First-principles data

YLuCo4Ge4 in Cmmm; DFT (r2SCAN); theoretical band gap Eg 0.00 eV
cesium hexabromohafnate (Cs₂HfBr₆) in R3̄m, #166; DD-RSH-CAM+SOC; theoretical band gap Eg 5.90 eV
zirconium orthogermanate (ZrGeO₄) in Cmmm, #65, +3% (001) biaxial strain; WC; theoretical band gap Eg 1.30 eV
ilmenite-type MgGeO3 in R-3; LDA (VWN); theoretical band gap Eg 4.02 eV; vs expt.: MgGeO3 (Pbca): optical gap 5.68 eV (polycrystal, 295 K, diffuse reflectance)
NiGe in P4/nmm, -3% biaxial strain in the (110) plane; hybrid DFT (HSE06); theoretical band gap Eg 0.00 eV
BiF₆NO₂ in Cmmm, #65, pressurized to 1.5 GPa; HSEsol; theoretical band gap Eg 5.18 eV
Ge₅Ni₂SiSr₂ in Amm2, #38; HSE12s; theoretical band gap Eg 0.00 eV
AsCu₃Se₄ in I4̄2m, #121, under +3% shear between [110] and [001]; optB88-vdW; theoretical band gap Eg 0.00 eV; vs expt.: unstrained AsCu3Se4 (I-42m): band gap 0.88 eV (298 K)
AlPbP in R3m; hybrid DFT (HSE06); theoretical band gap Eg 0.00 eV
Ti-Ru-Co-Cu compound Ti₃RuCoCu in P4mm, #99; hybrid DFT (HSE06); theoretical band gap Eg 0.00 eV
Sr3SSe2 in Immm; hybrid DFT (HSE06); theoretical band gap Eg 3.17 eV
ScAl2CNO in R-3m; DFT (r2SCAN); theoretical band gap Eg 0.44 eV
W6AlGa2C3 in Cm; r2SCAN+SOC; theoretical band gap Eg 0.00 eV
Be2Hg4TeSe5 in Cm, -4.5% biaxial strain in the (001) plane, other dimensions held; DFT (r2SCAN); theoretical band gap Eg 0.65 eV
AlGa₂NP₂ in I4̄m2, #119, [001] axis strained uniaxially by +1.5%; hybrid DFT (HSE06); theoretical band gap Eg 1.40 eV
ZrNiCuSi₂ (zirconium nickel copper silicide) in I4̄m2, #119, [100] axis strained uniaxially by +2.4%; HISS; theoretical band gap Eg 0.00 eV